Calculated properties

CuGaGeS4 in I-4 was studied in r2SCAN, of the electrons alone, at long wavelengths, where its n_max − n_min equals 0.090 and its index of refraction equals 2.618.
Within r2SCANh, of the electrons alone, at long wavelengths, barium palladium sulfide (BaPd₂S₄) in P2₁/m, No. 11 is found to have a n_max − n_min of 0.371 and an index of refraction of 2.834.
Within HSE06, of the electrons alone, at long wavelengths, Dy2O2Te in I4/mmm is found to have a n_max − n_min of 0.306 and an index of refraction of 2.485.
spinel cadmium aluminum oxide was studied in r2SCAN0, of the electrons alone, at long wavelengths, where its n_max − n_min equals 0.000 and its index of refraction equals 1.782.
Within HSE06, of the electrons alone, at long wavelengths, Sr2Ga2O5 in Pbca is found to have a n_max − n_min of 0.007 and an index of refraction of 1.787.
bismuth indium selenide (Bi₃In₅Se₁₂) in Ia-3d, No. 230 was studied in HSE06+D3, of the electrons alone, at long wavelengths, where its n_max − n_min equals 0.000 and its index of refraction equals 3.257.
Within HSE06, of the electrons alone, at long wavelengths, gamma-dicalcium germanate is found to have a n_max − n_min of 0.046 and an index of refraction of 1.692.
Within r2SCANh, of the electrons alone, at long wavelengths, radium niobium oxide (Ra₅Nb₂O₁₀) in Cmc2₁, No. 36 is found to have a n_max − n_min of 0.042 and an index of refraction of 1.982.
Within r2SCAN, of the electrons alone, at long wavelengths, yttrium indium oxide (Y₃InO₆) in Ia-3, No. 206 is found to have a n_max − n_min of 0.000 and an index of refraction of 1.968.
Ti₃GeO₈ in C222, No. 21 was studied in HSE06, of the electrons alone, at long wavelengths, where its n_max − n_min equals 0.010 and its index of refraction equals 2.196.
alpha-Ga2O3 in R-3c was studied in HSE06, of the electrons alone, at long wavelengths, where its n_max − n_min equals 0.028 and its index of refraction equals 1.959. Measurements on Ga2O3 (R-3c) find a refractive index of 2.01 (film, 269 nm, at 633 nm, spectroscopic ellipsometry).
barium titanium oxide (Ba₄Ti₁₁O₂₆) in P1, No. 1 was studied in r2SCANh, of the electrons alone, at long wavelengths, where its n_max − n_min equals 0.136 and its index of refraction equals 2.146.